First-principles data

Calculations on ZrWN₂ (zirconium tungsten nitride) (space group #187) (at 4 GPa) with DFT (r2SCAN) yield a lattice parameter a of 2.943 Å, a lattice constant c of 5.791 Å, a density ρ of 11.59 g cm⁻³, an avg. NN distance rNN of 2.180 Å and a mean bond length between the Zr site and its 6 nearest neighbours of 2.348 Å.
Calculations on manganese diboride (space group #191) with DFT (PBE) (remark: not the ground state) yield a lattice parameter a of 2.984 Å, a lattice constant c of 2.933 Å, a density ρ of 5.619 g cm⁻³, an avg. NN distance rNN of 1.903 Å, a minimum first-shell coordination distance d_min of B of 1.723 Å and a longest B–neighbour distance in the first coordination sphere of 1.723 Å. Experimentally, MnB2 (P6/mmm) has a = 3.005, c = 3.038 Å (diffraction) and a density of 5.3 g/cm³.
With DFT (PBEsol), we obtain for intermetallic AgAl (space group #187) (+2% biaxial strain in the (0001) plane) a lattice parameter a of 2.977 Å, a lattice constant c of 4.308 Å, a density ρ of 6.775 g cm⁻³, an avg. NN distance rNN of 2.755 Å, a minimum first-shell coordination distance d_min of Al of 2.755 Å and a longest Al–neighbour distance in the first coordination sphere of 2.977 Å.
With DFT (PBEsol), we obtain for TaNbO₅ (tantalum niobium oxide) (space group #10) a lattice parameter a of 6.796 Å, a cell length b of 3.855 Å, a lattice constant c of 7.677 Å, a density ρ of 6.094 g cm⁻³, an avg. NN distance rNN of 1.927 Å and a conventional-cell β of 106.5 deg.
Calculations on an atomically thin sheet of ordered InSe₀.₅S₀.₅ with DFT (PBEsol) yield a lattice parameter a of 3.921 Å, a cell length b of 20.35 Å, an avg. NN distance rNN of 2.559 Å, a geometric thickness (center to center of the outermost atoms) of 5.436 Å, a minimum first-shell coordination distance d_min of Se of 2.627 Å and a longest Se–neighbour distance in the first coordination sphere of 2.642 Å.
With DFT (PBE), we obtain for Co3Ag (space group I4/mmm) (no spin) a lattice parameter a of 3.648 Å, a lattice constant c of 7.274 Å, a density ρ of 9.767 g cm⁻³ and an avg. NN distance rNN of 2.576 Å.
Calculations on PtWSi (space group P-62m) (at 3 GPa) with DFT (PBEsol) yield a lattice parameter a of 6.744 Å, a lattice constant c of 3.295 Å, a density ρ of 15.62 g cm⁻³, an avg. NN distance rNN of 2.524 Å and a mean bond length between the W site and its 4 nearest neighbours of 2.471 Å.
Calculations on HfTi3Si3Ge (space group Pm) (+1.2% biaxial strain in the (010) plane) with DFT (PBE) yield a lattice parameter a of 5.171 Å, a cell length b of 3.675 Å, a lattice constant c of 6.768 Å, a density ρ of 6.184 g cm⁻³, an avg. NN distance rNN of 2.543 Å and a minimum first-shell coordination distance d_min of Ti of 2.565 Å.
With DFT (PBEsol), we obtain for SnWO₅ (tin tungsten oxide) (space group #6) (+2.4% uniaxial strain along [001]) a lattice parameter a of 3.788 Å, a cell length b of 3.787 Å, a lattice constant c of 6.893 Å, a density ρ of 6.529 g cm⁻³, an avg. NN distance rNN of 1.897 Å and a minimum first-shell coordination distance d_min of O of 1.794 Å.
Calculations on Zn₃S₂Se (space group #156) (-1.2% biaxial strain in the (11-20) plane) with DFT (PBE) yield a lattice parameter a of 3.892 Å, a lattice constant c of 9.491 Å, a density ρ of 4.477 g cm⁻³, an avg. NN distance rNN of 2.359 Å, a minimum first-shell coordination distance d_min of Se of 2.425 Å and a longest Se–neighbour distance in the first coordination sphere of 2.462 Å.
With DFT (PBE), we obtain for PbTiO3 (space group Amm2) (+0.75% biaxial strain in the (001) plane) a lattice parameter a of 3.943 Å, a cell length b of 5.737 Å, a lattice constant c of 5.822 Å, a density ρ of 7.643 g cm⁻³, an avg. NN distance rNN of 1.987 Å and a minimum first-shell coordination distance d_min of Pb of 2.424 Å. In the lab, unstrained PbTiO3 (tetragonal, P4mm) shows a density of 7.999 g/cm³ (single crystal).
Calculations on CoNiSi₄ (cobalt nickel silicide) (space group #166) (-0.8% biaxial strain in the (0001) plane) with DFT (PBEsol) yield a lattice parameter a of 3.739 Å, a lattice constant c of 37.24 Å, a density ρ of 5.081 g cm⁻³, an avg. NN distance rNN of 2.275 Å, a minimum first-shell coordination distance d_min of Co of 2.248 Å and a longest Co–neighbour distance in the first coordination sphere of 2.309 Å.
With DFT (PBE), we obtain for InGaAsSb (space group Pmm2) a lattice parameter a of 4.360 Å, a cell length b of 4.396 Å, a lattice constant c of 6.227 Å, a density ρ of 5.304 g cm⁻³, an avg. NN distance rNN of 2.626 Å and a minimum first-shell coordination distance d_min of Sb of 2.679 Å.
Calculations on intermetallic La₁₁Co₄Tl₄In₅ (space group #65) with DFT (PBE) yield a lattice parameter a of 15.22 Å, a cell length b of 22.71 Å and a lattice constant c of 3.822 Å.
With PBE+D3(BJ), we obtain for HfVSe4 (space group P-3m1) (+2% biaxial strain in the (0001) plane) a lattice parameter a of 3.629 Å, a lattice constant c of 23.28 Å, a density ρ of 6.822 g cm⁻³, an avg. NN distance rNN of 2.593 Å, a minimum first-shell coordination distance d_min of Hf of 2.649 Å and a longest Hf–neighbour distance in the first coordination sphere of 2.651 Å.
With DFT (PBE), we obtain for SnGe (space group Imm2) (+1% biaxial strain in the (001) plane) a lattice parameter a of 4.431 Å, a cell length b of 13.24 Å, a lattice constant c of 6.167 Å, a density ρ of 5.268 g cm⁻³, an avg. NN distance rNN of 2.607 Å and a minimum first-shell coordination distance d_min of Sn of 2.697 Å.
With DFT (PBE), we obtain for WGeSi (space group #107) (+1% biaxial strain in the (001) plane) a lattice parameter a of 3.320 Å, a lattice constant c of 8.051 Å, a density ρ of 10.65 g cm⁻³, an avg. NN distance rNN of 2.646 Å, a minimum first-shell coordination distance d_min of Ge of 2.634 Å and a longest Ge–neighbour distance in the first coordination sphere of 2.729 Å.
Calculations on Na₂CoCrF₇ (sodium cobalt chromium fluoride) (space group #12) with PBE+U yield a lattice parameter a of 12.91 Å, a cell length b of 7.323 Å, a lattice constant c of 7.595 Å and a conventional-cell β of 125.9 deg.
Calculations on BaCaCd4Sb4 (space group P2/m) (+1.5% uniaxial strain along [010]) with DFT (PBE) yield a lattice parameter a of 7.883 Å, a cell length b of 4.879 Å, a lattice constant c of 8.236 Å, a density ρ of 5.841 g cm⁻³, an avg. NN distance rNN of 3.006 Å and a minimum first-shell coordination distance d_min of Ca of 3.313 Å.
Calculations on ordered Mo₀.₅W₀.₅S₂ (space group #187) (-1% biaxial strain in the (0001) plane) with PBE+D3(BJ) yield a lattice parameter a of 3.120 Å, a lattice constant c of 12.16 Å, a density ρ of 6.610 g cm⁻³, an avg. NN distance rNN of 2.397 Å, a minimum first-shell coordination distance d_min of W of 2.401 Å and a longest W–neighbour distance in the first coordination sphere of 2.401 Å.
With DFT (PBE), we obtain for MgZn₅O₆ (magnesium zinc oxide) (space group #164) a lattice parameter a of 3.058 Å, a lattice constant c of 14.97 Å, a density ρ of 6.126 g cm⁻³, an avg. NN distance rNN of 2.157 Å, a minimum first-shell coordination distance d_min of O of 2.128 Å and a longest O–neighbour distance in the first coordination sphere of 2.176 Å.
With PBE+D3(BJ), we obtain for AlBP₂ (space group #164) a lattice parameter a of 3.260 Å.
With DFT (PBEsol), we obtain for YScAlN₃ (yttrium scandium aluminum nitride) (space group #44) (-1% biaxial strain in the (010) plane) a lattice parameter a of 3.111 Å, a cell length b of 4.663 Å, a lattice constant c of 9.347 Å, a density ρ of 4.970 g cm⁻³, an avg. NN distance rNN of 2.133 Å and a minimum first-shell coordination distance d_min of Sc of 2.129 Å.
With DFT (PBE), we obtain for titanium dioxide (space group #180) a lattice parameter a of 5.756 Å, a lattice constant c of 6.324 Å, a density ρ of 2.192 g cm⁻³, an avg. NN distance rNN of 1.822 Å and a shortest distance between titanium and a neighbouring atom of 1.822 Å. In the lab, TiO2 (phase not stated) shows a density of 4.25 g/cm³ (theoretical density).